Simulation summary

Calculations on Pd3Si4 in R-3m (+1.2% biaxial strain in the (0001) plane) with PET-MAD-S 1.6 (machine-learned potential) yield a V/N of 15.9 Å^3/atom. Calculations on Sb2SSe2 in C2/m (at 0.5 gigapascals) with r2SCAN+D3(BJ) yield a V/N of 26.6 Å^3/atom. Calculations on ZrPtS3Se in Pm with SCAN+rVV10 yield a V/N of 21.5 Å^3/atom. Calculations on ZrGeO4 in C2/m with PBEsol yield a V/N of 13.0 Å^3/atom. As measured, ZrGeO4 (I41/a) has a volume of 10.41 Å³/atom (diffraction). With r2SCAN, we obtain for Pt2Ni3B2 in C2/m (at 4.5 gigapascals) a V/N of 10.3 Å^3/atom. Calculations on TiSiO4 in Cmmm with WC yield a V/N of 9.2 Å^3/atom. With rVV10, we obtain for C18H4Cl4N4S4 in P-1 (at 1 gigapascals) a V/N of 12.7 Å^3/atom. In experiments on C18H4Cl4N4S4 (P-1) at ambient pressure, the volume is 13.47 Å³/atom (93 K, diffraction). Calculations on CaMn2NP in Cmcm with r2SCAN (remark: doubtful) yield a V/N of 13.7 Å^3/atom. Calculations on CsVF6 in F-43m with r2SCAN (remark: doubtful) yield a V/N of 22.3 Å^3/atom. With r2SCAN+SOC, we obtain for YRh2B2C in I4/mmm (at 10 GPa) a V/N of 11.7 Å^3/atom. Calculations on BaNiCu2 in R3m (-2% biaxial strain parallel to (0001)) with r2SCAN yield a V/N of 19.9 Å^3/atom. Calculations on Hf5S2Se6Te2 in P3m1 with rev-vdW-DF2 yield a V/N of 25.2 Å^3/atom. With PET-MAD-S 1.6 (machine-learned potential), we obtain for MgPd3 in Pmmn a V/N of 15.3 Å^3/atom. With MACE-MPA-0 (machine-learned potential), we obtain for Ti2PtAl3 in R-3m a V/N of 15.5 Å^3/atom. Calculations on Y2NiGa in P4/mmm with PBEsol yield a V/N of 20.3 Å^3/atom. With PBEsol, we obtain for Zr8Fe2InGa5 in I4/mmm a V/N of 17.9 Å^3/atom. With r2SCAN, we obtain for CdSr2O3 in C2/m a V/N of 15.6 Å^3/atom. Calculations on UPtSn in P-62m with PET-OMat-S (machine-learned potential) yield a V/N of 22.2 Å^3/atom. In the lab, UPtSn (F-43m) shows a volume of 24.14 Å³/atom (diffraction). Calculations on LaLiCdAs2 in P3m1 with LDA yield a V/N of 22.5 Å^3/atom. With r2SCAN, we obtain for NbCu2CoAl2 in Pmma (under uniaxial strain of +2% in the [010] direction) a V/N of 13.1 Å^3/atom. With MACE-MPA-0 (machine-learned potential), we obtain for GaAl3P3Bi in R3m a V/N of 23.4 Å^3/atom. With CHGNet 0.3.0 (machine-learned potential), we obtain for Ir5Au in Cmmm (+1% biaxial strain parallel to (100)) a V/N of 15.3 Å^3/atom. Calculations on La2PtNi3 in R-3m with r2SCAN+rVV10 yield a V/N of 17.1 Å^3/atom. Calculations on corundum-type Mg4Ta2O9 in P-3c1 with r2SCAN yield a V/N of 10.7 Å^3/atom. Experiment gives Mg4Ta2O9 (P-3c1) a volume of 10.82 Å³/atom (diffraction).